Simulation summary

Calculations on the Nb3VGa2C2 (11-20) surface in P3m1 (4.6 Å film) with DFT (PBEsol) yield a work function φ of 3.8 eV.
With DFT-LDA, we obtain for the ScAlGe (100) surface in P4/nmm (3.9 Å film) a work function φ of 4.1 eV.
With r2SCAN meta-GGA, we obtain for CuAlTe2 in I-42d a unit-cell parameter a of 6.068 Å and a unit-cell edge length c of 11.92 Å. As measured, it has a = 5.976, c = 11.8 Å (chalcopyrite, 298 K).
With r2SCAN meta-GGA, we obtain for Mg replacing Li in LiB6C in Amm2 (1 in 8) a unit-cell parameter a of 4.707 Å, a b of 8.999 Å, a unit-cell edge length c of 5.640 Å, a mean distance between the dopant and its 12 nearest neighbours of 2.403 Å and a relative change in volume per atom of 0.509 %.
With vdW-DF, we obtain for CrFeCoGa in F-43m a net spin moment of 0.5 μ_B/atom. Experiment gives it a saturation moment per atom of 0.5175 μB (cubic quaternary Heusler, LiMgPdSn type, 8 K, magnetisation isotherm).
Calculations on Sc4Ru2NiGa in R-3m with HSE06 hybrid DFT yield a DOS near E_F (about ±0.4 eV) of 0.377 states/eV per atom.
Calculations on the (100) surface of HgC4N2H4Br2 in C2/m (6.0 Å film) with MS2 (remark: doubtful: it includes the strain energy of another functional's geometry) yield a surface energy per unit area of 0.0 J m-2.
With r2SCAN+SOC, we obtain for the Ba8CuGa2 (110) surface in C2/m (10.8 Å film) a surface energy per unit area of 0.4 J m-2.